DFT results

σ-Ta$_2$Al (space group P4$_2$/mnm) by OFR2 -> a 9.853 Å, lattice parameter c 5.164 Å; vs experiment: a = 9.828, c = 5.232 Å (Nb2Al type)
Pd(IO3)2 (space group Pbca) by LDA -> a 5.547 Å, b 5.789 Å, lattice parameter c 14.951 Å; vs experiment: a = 5.839, b = 6.037, c = 15.071 Å (293 K, diffraction, on the paper's own axes)
chalcopyrite ZnGeP$_2$ (space group I$\bar{4}$2d) by PBEsol -> a 5.425 Å, lattice parameter c 10.707 Å; vs experiment: a = 5.46, c = 10.76 Å (chalcopyrite)
beta-GeS$_2$ by vdW-DF-cx -> a 6.713 Å, b 16.125 Å, lattice parameter c 11.387 Å, unit cell parameter beta 90.73 degrees; vs experiment: a = 6.695, b = 16.037, c = 11.423 Å (monoclinic layered, single crystal, 300 K, single-crystal X-ray diffraction, on the paper's own axes)